Calculated properties

Compound & Symmetry & Case & Method & Remark & Result & measured \\
\hline
EuAgTeF & P4/nmm & - & PBEsol & - & elastic stiffness c44 28.02 GPa; highest spin magnetic moment among all atomic sites 6.638 μB; Poisson's ratio ν$_H$ in the Hill approximation 0.320; longitudinal sound velocity v$_l$ (polycrystalline) 3.346 km/s; polycrystalline transverse sound velocity 1.722 km/s; θ$_D$^el 208.0 K & - \\
Ti4CrC2N3 & R3m & - & PET-OMat-S (machine-learned potential) & - & average volume per atom 9.7 Å3/atom & - \\
V$_5$Se$_2$S$_2$ & No. 12 & (001) plane strained biaxially by +3.6%, remaining dimensions unchanged & HSE06 & - & theoretical band gap E$_g$ 0.00 eV & - \\
La$_3$Cu$_2$Ge$_4$ & No. 12 & uniaxial strain ε = +2.4% along [100] & PBEsol & - & average DOS within approximately ±0.2 eV of the Fermi level 0.442 states/eV per atom; elastic strain energy 4.365 meV per atom; uniaxial stress (+ tensile, − compressive) 2.865 GPa & - \\
La$_2$FeO$_4$ & No. 139 & - & rMS-RPBEl & - & average volume per atom 13.8 Å3/atom & - \\
Na$_2$AgTl$_3$S$_6$ & No. 12 & - & r²SCAN & - & theoretical band gap E$_g$ 0.36 eV & - \\
Ca2Sb2O7 & P21 & - & HLE17 & - & electron effective mass 0.69 m_e & - \\
Ti$_3$GaC & No. 221 & - & PBEsol & - & lowest zone-center optical phonon frequency (negative if imaginary) 166.1 cm⁻¹ & - \\
SrCuFe$_2$F$_8$ & No. 65 & - & PBEsol & - & ΔE$_f$ -2.30 eV/atom & - \\
LaCoSn$_6$ & No. 123 & - & PET-OMat-S (machine-learned potential) & - & average volume per atom 26.9 Å3/atom & - \\
Pu2C3-type yttrium sesquicarbide & - & uniaxial strain ε = -3% along [110] & r²SCAN & doubtful: the cells may differ in a second way, such as a distortion that only some of them made, so their differences needn't come from the stated change & shortest Y–neighbor distance in the first coordination shell 2.447 Å & - \\
MnZrO$_3$ & No. 161 & - & PBEsol & - & theoretical band gap E$_g$ 1.71 eV & - \\
ordered CuInSe$_{1.75}$S$_{0.25}$ & No. 44 & - & AK13 & - & electron effective mass 0.12 m_e & - \\
MnRh$_2$Al$_4$ & No. 166 & - & PET-OMat-S (machine-learned potential) & - & ΔE$_f$ -0.72 eV/atom & - \\
Pb$_3$Ti$_2$SnO$_9$ & No. 8 & uniaxial strain ε = -4.5% along [001] & AM05 & - & hole eff. mass (directional harmonic avg.) 0.610 m_e & - \\
MnP-type ZrTe & Pnma & at 1 GPa & LDA & - & average volume per atom 23.3 Å3/atom & ZrTe (Pnma) at ambient pressure: volume = 24.20 Å³/atom (293 K, diffraction) \\
ZrTa$_4$ & No. 69 & - & rMS-RPBEl & - & average DOS within approximately ±0.2 eV of the Fermi level 1.455 states/eV per atom & - \\
NbCoAl & No. 189 & - & SevenNet-l3i5 (machine-learned potential) & doubtful: it relaxed to a cell whose proportions differ from the given one's by over 8% & incompressibility 191 GPa & - \\
WMo2CrC4 & Imm2 & Imm2 order with 67% unlike pairs & MACE-MPA-0 (machine-learned potential) & - & average volume per atom 9.9 Å3/atom & - \\
Ba3Pb5O8 & I4mm & - & DD-r2SCANH & - & theoretical band gap E$_g$ 2.72 eV & - \\
Bi$_2$TeO$_6$ & No. 64 & at 6 GPa & r²SCAN & - & average volume per atom 12.8 Å3/atom & - \\
FeC$_4$O$_4$ & No. 72 & - & PBEsol+DMFT & - & largest paramagnetic-state d-shell local moment at long times 0.069 μB; largest instantaneous d-electron local moment 1.509 μB & - \\
hexalithium uranate & No. 166 & biaxially strained by +2% in the (0001) plane & r²SCAN & - & elastic strain energy 5.261 meV per atom; direction-averaged in-plane stress σ$_{ip}$ (positive for tension) 3.595 GPa & - \\
NaAuTe$_2$ & No. 12 & biaxially strained by +1% in the (001) plane & r²SCAN & - & lattice parameter a 10.16 Å; lattice constant b 4.130 Å; mass density 6.170 g cm⁻³; mean nearest-neighbour (NN) spacing 2.834 Å; shortest Au–neighbor distance in the first coordination shell 2.694 Å; first-shell Au bond distance (max.) 2.694 Å & - \\